Calculated properties

DFT (PBE) run on Ba3CeNiO6 (space group No. 167), compare: mixture finished: DFT-PBE atomic volume = 16.54 Å³ per atom, ΔEf (PBE) = -2.492 eV per atom, largest atom-resolved magnetic moment from GGA-PBE = 1.48 Bohr magnetons
DFT (PBE) run on Tl2Hg3Se4 (space group C2/c), compare: mixture finished: DFT-PBE atomic volume = 31.75 Å³ per atom, ΔEf (PBE) = -0.276 eV per atom [experiment: volume 27.26 Å³/atom (293 K, diffraction)]
DFT (PBE) run on tetragonal RbCrF3 perovskite, compare: mixture finished: DFT-PBE atomic volume = 16.33 Å³ per atom, ΔEf (PBE) = -2.481 eV per atom, largest atom-resolved magnetic moment from GGA-PBE = 3.02 Bohr magnetons
DFT (PBE) run on LuCo2B6 (space group No. 71), compare: mixture finished: DFT-PBE atomic volume = 8.70 Å³ per atom, ΔEf (PBE) = -0.453 eV per atom
DFT (PBE) run on HfCo3B2 (space group No. 191), compare: mixture finished: DFT-PBE atomic volume = 10.25 Å³ per atom, ΔEf (PBE) = -0.578 eV per atom [experiment: volume 10.27 Å³/atom (diffraction)]
DFT (PBE) run on Cu3MoO6 (space group No. 1), compare: mixture finished: DFT-PBE atomic volume = 11.50 Å³ per atom, ΔEf (PBE) = -1.007 eV per atom, largest atom-resolved magnetic moment from GGA-PBE = 0.39 Bohr magnetons
DFT (PBE) run on magnesium perchlorate (Mg(ClO4)2) (space group No. 119), compare: mixture finished: DFT-PBE atomic volume = 12.71 Å³ per atom, ΔEf (PBE) = -0.331 eV per atom [experiment: Mg(ClO4)2 (P21/c): formation enthalpy -135.97 kcal/mol, or -0.53602 eV/atom (298 K); Mg(ClO4)2 (P21/c): volume 12.82 Å³/atom (296 K, diffraction)]
DFT (PBE) run on NaLi2Cl3 (space group No. 136), compare: mixture finished: DFT-PBE atomic volume = 24.74 Å³ per atom, ΔEf (PBE) = -1.839 eV per atom
DFT (PBE) run on TlSe-type In0.5Ga0.5Te, compare: elements finished: DFT-PBE atomic volume = 31.25 Å³ per atom, ΔEf (PBE) = -0.299 eV per atom
DFT (PBE) run on cobalt monoboride (CoB) (space group No. 62), compare: elements finished: DFT-PBE atomic volume = 7.74 Å³ per atom, ΔEf (PBE) = -0.399 eV per atom [experiment: volume 7.86 Å³/atom (diffraction)]
DFT (PBE) run on CaCu5-type ThIr5, compare: mixture finished: DFT-PBE atomic volume = 17.91 Å³ per atom, ΔEf (PBE) = -0.418 eV per atom [experiment: volume 17.61 Å³/atom (diffraction)]
DFT (PBE) run on Sc3CNF2 (space group No. 11), compare: mixture finished: DFT-PBE atomic volume = 13.28 Å³ per atom, ΔEf (PBE) = -2.278 eV per atom
DFT (PBE) run on BaMg2Sb2 (space group No. 139), compare: structure finished: DFT-PBE atomic volume = 31.13 Å³ per atom, ΔEf (PBE) = -0.756 eV per atom [experiment: BaMg2Sb2 (P-3m1): volume 31.92 Å³/atom (diffraction)]
DFT (PBE) run on TlLuSe2 (space group R-3m), compare: elements finished: DFT-PBE atomic volume = 28.55 Å³ per atom, ΔEf (PBE) = -1.331 eV per atom
DFT (PBE) run on LiBPO4F (space group No. 4), compare: mixture finished: DFT-PBE atomic volume = 12.06 Å³ per atom, ΔEf (PBE) = -2.441 eV per atom
DFT (PBE) run on VWC2 (space group No. 194), compare: mixture finished: DFT-PBE atomic volume = 9.84 Å³ per atom, ΔEf (PBE) = -0.297 eV per atom
DFT (PBE) run on magnesium hydroxide (Mg(OH)2) (space group No. 43), compare: structure finished: DFT-PBE atomic volume = 7.68 Å³ per atom, ΔEf (PBE) = -1.677 eV per atom [experiment: Mg(OH)2 (P-3m1): formation enthalpy -924.8 kJ/mol (298.15 K, assessed experimental reference value); Mg(OH)2 (P-3m1): volume 8.15 Å³/atom (diffraction)]
DFT (PBE) run on SrCu2GeSe4 (space group Ama2), compare: mixture finished: DFT-PBE atomic volume = 24.54 Å³ per atom, ΔEf (PBE) = -0.696 eV per atom
DFT (PBE) run on InHf2NbO8 (space group No. 1), compare: mixture finished: DFT-PBE atomic volume = 11.96 Å³ per atom, ΔEf (PBE) = -2.805 eV per atom
DFT (PBE) run on Ba2NiTaO6 (space group R-3m), compare: mixture finished: DFT-PBE atomic volume = 14.24 Å³ per atom, ΔEf (PBE) = -2.432 eV per atom, largest atom-resolved magnetic moment from GGA-PBE = 1.60 Bohr magnetons
DFT (PBE) run on Sr(OH)2·H2O (space group Pm), compare: structure finished: DFT-PBE atomic volume = 10.37 Å³ per atom, ΔEf (PBE) = -1.517 eV per atom [experiment: Sr(OH)2(H2O) (Pmc21): formation enthalpy -302.3 kcal/mol (298 K)]
DFT (PBE) run on rubidium hexaiodostannate (Rb2SnI6) (space group No. 225), compare: elements finished: DFT-PBE atomic volume = 46.52 Å³ per atom, ΔEf (PBE) = -0.869 eV per atom [experiment: volume 43.36 Å³/atom (diffraction)]
DFT (PBE) run on LiOH (space group P4/nmm), compare: structure finished: DFT-PBE atomic volume = 9.76 Å³ per atom, ΔEf (PBE) = -1.557 eV per atom [experiment: volume 9.08 Å³/atom (diffraction), formation enthalpy -487.2 kJ/mol (tetragonal, 298 K)]
DFT (PBE) run on La3Au3Sb4 (space group I-43d), compare: mixture finished: DFT-PBE atomic volume = 26.84 Å³ per atom, ΔEf (PBE) = -0.963 eV per atom
DFT (PBE) run on ZrNH (space group No. 216), compare: mixture finished: DFT-PBE atomic volume = 10.54 Å³ per atom, ΔEf (PBE) = -1.099 eV per atom
DFT (PBE) run on SrMnCl4 (space group No. 88), compare: mixture finished: DFT-PBE atomic volume = 26.91 Å³ per atom, ΔEf (PBE) = -1.817 eV per atom, largest atom-resolved magnetic moment from GGA-PBE = 4.21 Bohr magnetons